DFT results

DFT-PBE run on Fe1 Ta2 Tc1 (#225) finished: calculated density = 13.95 g/cm³, decomposition energy (negative if stable) = 62 meV atom⁻¹, energy of cohesion = 7.31 eV per atom, DOS at EF = 0.55 per eV per atom
r2SCAN+rVV10 run on MoO3 (P1) finished: cell volume per atom = 12.8 Å3/atom [measured: MoO3 (Pnma): volume = 12.69 Å³/atom (diffraction)]
r2SCAN+rVV10 run on Br1 I1 Pb1 (#87) finished: E_form = -0.84 eV per atom
DFT-r2SCAN run on Cs2NaYbCl6 (Fm-3m) finished: net magnetization = 0.00 Bohr magnetons per atom
RPBE against the same structure run on CdI2-type MnO2, compare: structure finished: E − E_ref (RPBE, ref: lower-energy structure in the trial report) = -24 meV atom⁻¹
DFT-r2SCAN run on N3 Ta1 Ti1 (#62) finished: cell volume per atom = 10.7 Å3/atom
DFT-r2SCAN run on TiTaN2 (P63/mmc) finished: E_form = -1.58 eV per atom
DFT-PBE run on RbLa(CO3)2 (Pmc21) finished: net magnetization = 0.00 Bohr magnetons per atom